Computed values

[hybrid DFT (HSE06)] A-type La2O3, ε = +3% along [11-20], all other strain components zero: calculated electronic band gap = 5.17 eV; vs observed: unstrained La2O3 (P-3m1): band gap = 5.4 eV (single crystal, optical absorption edge)
[GW (G₀W₀@r2SCAN)] Pb3SnTe4 (space group Cmmm): calculated electronic band gap = 0.58 eV
[GLLB-SC] Ag2Ga2SSe3 (space group C2, no. 5): calculated electronic band gap = 1.39 eV
[r2SCAN+D3(BJ)] ZrTiS4Br4 (space group C2): calculated electronic band gap = 1.28 eV